Calculated properties

* tantalum niobium nitride (Ta₂NbN₃) [P-6, No. 174], (10-10) biaxial strain, ε = -2.25%: SevenNet-l3i5 (machine-learned potential) volume 11.4 Å³ per atom
* ordered Ge₀.₇₅Si₀.₂₅ [P3m1, No. 156], -0.5% axial strain in the [0001] direction: GGA-PBE volume 22.9 Å³ per atom
* Y4P2Te3 [P-43m]: GGA-PBE volume 37.0 Å³ per atom
* WNb2VO8 [Pm]: PET-OMat-S (machine-learned potential) (remark: doubtful: it relaxed to a cell whose proportions differ from the given one's by over 8%) volume 12.0 Å³ per atom
* cubic perovskite strontium titanium oxide, -0.8% axial strain in the [110] direction: PET-MAD-S 1.6 (machine-learned potential) volume 11.9 Å³ per atom [observed: unstrained SrTiO3 (Pm-3m): volume 11.91 Å³/atom (diffraction)]
* intermetallic Mn₂FeCo₃Ni₆ [Pmm2, No. 25], (001) biaxial strain, ε = +1.6%: MACE-MPA-0 (machine-learned potential) volume 11.5 Å³ per atom
* WMo [Cmmm], +0.75% biaxial strain in the (010) plane: EAM (force field) volume 16.0 Å³ per atom
* LuCrO3 [Pnma]: GGA-PBEsol (remark: not the ground state) volume 10.5 Å³ per atom
* yttrium iron cobalt germanide (YFe₂Co₂Ge₂) [Pnnm, No. 58]: GGA-PBE volume 14.5 Å³ per atom
* ordered Hf₀.₂₅Zr₀.₅Ti₀.₂₅O₂ [C222, No. 21], (001) biaxial strain, ε = +1.2%: GGA-PBEsol volume 13.5 Å³ per atom
* Al₃BN₄ [P3m1, No. 156]: LDA volume 9.2 Å³ per atom
* γ-CuTi-type TiAg: EAM (force field) volume 17.7 Å³ per atom [observed: TiAg (P4/mmm): volume 17.17 Å³/atom (diffraction)]
* Na2OsCl3Br3 [Fmm2]: GGA-PBEsol volume 27.3 Å³ per atom
* BeCl2 [P-3m1]: rev-vdW-DF2 volume 17.3 Å³ per atom [observed: BeCl2 (Ibam): volume 22.58 Å³/atom (diffraction)]
* ordered Sc₀.₂₅In₀.₅Al₀.₂₅N [C2/m, No. 12]: r²SCAN volume 11.3 Å³ per atom
* ordered Sn₀.₅Ge₀.₂₅Si₀.₂₅ [P-4m2, No. 115]: PET-MAD-S 1.6 (machine-learned potential) volume 28.2 Å³ per atom
* hexagonal GST147, (0001) biaxial strain, ε = +3%: rev-vdW-DF2 volume 32.5 Å³ per atom
* yttrium scandium gallium nitride (YScGaN₃) [P3m1, No. 156], (0001) biaxial strain, ε = -3%: GGA-PBE volume 11.4 Å³ per atom
* intermetallic Pd₃AuCu₄ [Pmm2, No. 25], -3% axial strain in the [001] direction: PET-OMat-S (machine-learned potential) volume 13.9 Å³ per atom
* CuIn₂GeO₆ [P-6m2, No. 187], (0001) biaxial strain, ε = -2.4%: r²SCAN volume 11.5 Å³ per atom
* ordered Ba₂Zn₀.₅Cd₀.₅Sn [R-3m, No. 166]: r²SCAN volume 37.4 Å³ per atom
* silver iron oxide [Cmcm, No. 63], +1% axial strain in the [100] direction: PET-OMat-S (machine-learned potential) volume 12.9 Å³ per atom [observed: unstrained AgFeO2 (R-3m): volume 12.39 Å³/atom (diffraction)]
* Si2GeO6 [C222], +0.8% uniaxial strain along [100]: PET-OMat-S (machine-learned potential) volume 14.9 Å³ per atom
* wurtzite cadmium(II) selenide [P6₃mc, No. 186], +3% axial strain in the [11-20] direction: Stillinger-Weber (force field) volume 28.1 Å³ per atom [observed: unstrained CdSe (P63mc): volume 28.05 Å³/atom (diffraction)]
* ordered PtSe₁.₇₅Te₀.₂₅ [Cm, No. 8], (001) biaxial strain, ε = -2.4%: rev-vdW-DF2 volume 20.5 Å³ per atom
* B2 NiGa, (110) biaxial strain, ε = -2%: GGA-PBEsol volume 11.6 Å³ per atom [observed: unstrained NiGa (Pm-3m): volume 12.02 Å³/atom (diffraction)]
* ordered KCl₀.₅Br₀.₅ [R-3m, No. 166], (0001) biaxial strain, ε = -2%: MACE-MPA-0+D3(BJ) (machine-learned potential) volume 32.5 Å³ per atom
* bismuth selenide (Bi₄Se₃) [R-3m, No. 166]: GGA-PBE volume 32.0 Å³ per atom [observed: volume 30.08 Å³/atom (diffraction)]
* intermetallic TiNbRh₄Al₂ [Pmm2, No. 25]: GGA-PBEsol volume 14.4 Å³ per atom
* L12 PtAu3 [Pm-3m]: rev-vdW-DF2 volume 16.9 Å³ per atom
* titanium tin oxide (Ti₂SnO₆) [C222, No. 21]: SevenNet-0+D3(BJ) (machine-learned potential) volume 21.1 Å³ per atom
* lead scandium bismuth oxide (Pb₂ScBiO₆) [P4/mmm, No. 123]: GGA-PBE volume 14.8 Å³ per atom